DFT results

formula; space group; system; experiment; theory; remark; result
LiSeO4; P-1; -; -; DFT (PBEsol); without LO-TO splitting; highest zone-center phonon frequency 938 cm-1
HZn2PS5; P-1; -; -; SevenNet-0 (machine-learned potential); -; volume 20.8 Å³/atom
L10 PtFe; -; +1.6% isotropic strain within the (001) plane; -; PET-OMat-S (machine-learned potential); not the ground state; "energy relative to the unstrained cell 7.378 meV/atom; mean in-plane stress, positive in tension 5.403 GPa"
Ba2IrAl; R3m; -; -; r2SCAN meta-GGA; -; "density of states within about 0.2 eV of the Fermi level 0.994 states/eV per atom; mean Fermi velocity 2.452 10⁵ m/s"
FeNi5; Cmmm; -; -; DFT (PBEsol); -; "density of states within about 0.2 eV of the Fermi level 0.966 states/eV per atom; spin polarisation near the Fermi level -67.78 %; largest spin moment on one atom 2.768 μB"
C6H12N2PdS4; P-1; -; -; PBEsol+DMFT; -; "largest lasting moment of a d shell in the paramagnet 0.011 μB; largest instantaneous moment of a d shell 0.798 μB"
Ga3BPAs2Sb; P1; -; -; r2SCAN meta-GGA; -; hole mass (harmonic mean over directions) 0.150 m_e
HfZrSe10; Amm2; -1.2% isotropic strain within the (001) plane; -; optPBE-vdW; -; volume 26.9 Å³/atom
NiS (nickel sulphide); Cmc21; -; NiS (R3m): volume 14.02 Å³/atom (diffraction); DFT (PBEsol); -; volume 15.3 Å³/atom
C38H40Cl6N6O2S2; P-1; -; -; rVV10; -; lowest optical phonon at the zone centre (negative if imaginary) 33.93 cm⁻¹
BiOF (bismuthyl fluoride); R-3m; shear strain of +4.5% between the [1-100] and [0001] directions; unstrained BiOF (P4/nmm): band gap 3.6 eV (direct); optB88-vdW; -; calculated smallest direct gap 3.225 eV
Pb5Sn2S7; C2/m; 2 GPa; -; HSE06 hybrid DFT; -; "calculated smallest direct gap 0.293 eV; median energy of the optical transitions 2.977 eV"